Simulation summary

DFT-r2SCAN predicts that ScC (Immm) has a mean atomic volume of 13.0 Å³ per atom.
DFT-r2SCAN predicts that FeBe<sub>3</sub> (P6<sub>3</sub>/mmc) has a mean atomic volume of 8.6 Å³ per atom.
DFT-r2SCAN predicts that NbRe2Si (Fm-3m) has a mean atomic volume of 14.7 Å³ per atom.
DFT-r2SCAN predicts that MgIn<sub>2</sub>O<sub>4</sub> (Imma) has a mean atomic volume of 12.5 Å³ per atom.
r2SCAN+rVV10 gives Laves phase KBi<sub>2</sub> a mean atomic volume of 35.0 Å³ per atom.
r2SCAN+rVV10 predicts that HfCl<sub>4</sub> (P2/c) has a mean atomic volume of 26.8 Å³ per atom. In experiments on it, the volume is 27.35 Å³/atom (diffraction).
DFT-r2SCAN predicts that Ba<sub>2</sub>H<sub>2</sub>S (P-3m1) has a mean atomic volume of 25.9 Å³ per atom.
DFT-r2SCAN predicts that Ba<sub>3</sub>WO<sub>5</sub>I<sub>2</sub> (Imm2) has a mean atomic volume of 24.7 Å³ per atom.
r2SCAN+rVV10 predicts that Ba<sub>2</sub>ZnAs<sub>2</sub> (Ibam) has a mean atomic volume of 30.2 Å³ per atom. In the lab, it shows a volume of 30.14 Å³/atom (200 K, diffraction).
DFT-r2SCAN predicts that LaNi<sub>3</sub>Pt<sub>2</sub> (Cmmm) has a mean atomic volume of 15.8 Å³ per atom.
DFT-r2SCAN predicts that YAgSi (P-6m2) has a mean atomic volume of 20.6 Å³ per atom.
r2SCAN+rVV10 gives Ta2CSe2 (P-3m1) a mean atomic volume of 17.3 Å³ per atom.
DFT-r2SCAN predicts that tetragonal Zr<sub>2</sub>Cu has a mean atomic volume of 19.3 Å³ per atom. Experimentally, it has a volume of 19.33 Å³/atom (diffraction).
DFT-r2SCAN predicts that Mg<sub>2</sub>TaN<sub>3</sub> (Immm) has a mean atomic volume of 10.3 Å³ per atom.
DFT-r2SCAN predicts that tetragonal CaLaTc4Si4 (No. 123) has a mean atomic volume of 17.9 Å³ per atom.
DFT-r2SCAN predicts that CaIn<sub>2</sub>Sn<sub>2</sub> (Cmmm) has a mean atomic volume of 26.4 Å³ per atom.
rev-vdW-DF2 gives Sn<sub>2</sub>SeBr<sub>2</sub> (R-3m) a mean atomic volume of 31.3 Å³ per atom.
DFT-r2SCAN predicts that Pd3ZnSb8 (R-3) has a mean atomic volume of 23.6 Å³ per atom.
DFT-r2SCAN predicts that HfOBr<sub>2</sub> (Immm) has a mean atomic volume of 25.8 Å³ per atom.
DFT-r2SCAN gives Ta<sub>5</sub>SeS (I4mm) a mean atomic volume of 18.4 Å³ per atom.
DFT-PBE predicts that PdCl<sub>2</sub> (Pnnm) has a mean atomic volume of 32.3 Å³ per atom.
rev-vdW-DF2 predicts that LiOH (P4/nmm) has a mean atomic volume of 9.0 Å³ per atom. Experimentally, LiOH (P4/nmm) has a volume of 9.08 Å³/atom (diffraction).
DFT-r2SCAN predicts that LuTe (P-6m2) has a mean atomic volume of 27.6 Å³ per atom. As measured, LuTe (Fm-3m) has a volume of 26.48 Å³/atom (diffraction).
DFT-r2SCAN gives Rb2ScOF3 (Immm) a mean atomic volume of 17.2 Å³ per atom.